DFT results

SnO, two-dimensional (2D) nanosheet, +0.8% in-plane uniaxial strain perpendicular to the shortest lattice vector by RPBE → energy relative to the unstrained structure -0.012 meV per atom, uniaxial stress (tension positive) -0.003 N/m
TaCo3 [R-3m], ε_[0001] = +1.5%, uniaxial by MACE-MPA-0 (machine-learned potential) → energy relative to the unstrained structure 2.655 meV per atom, longitudinal stress in uniaxial tension (+) or compression (−) 4.616 GPa
WSeO6 [Fm-3m] by DFT-PBEsol (remark: doubtful) → electron effective mass 0.31 m₀
ordered Zr0.5Ti0.5O2 [Pmn21], ε_biax = -1% in the (001) plane by rigid-ion Morse (force field) → energy relative to the unstrained structure 1.509 meV per atom, ⟨σ_∥⟩ (tension positive) -1.276 GPa
rock-salt LuBi, ε_[111] = +1.6%, uniaxial by MACE-MPA-0 (machine-learned potential) (remark: without LO-TO splitting) → highest Γ-point phonon frequency 113 cm^-1
zinc-blende InP [F-43m] by DFT-r2SCAN → B_0 68 GPa [lab value: bulk modulus 71 GPa (from measured elastic constants)]
MgZnO2 [R3m] by r2SCAN+D3(BJ)-ATM → ε(0) 7.0
WMoS4 [R3m], +2.4% biaxial strain in the (0001) plane by DFT (LDA) → m_h* (harmonic average over directions) 0.539 m₀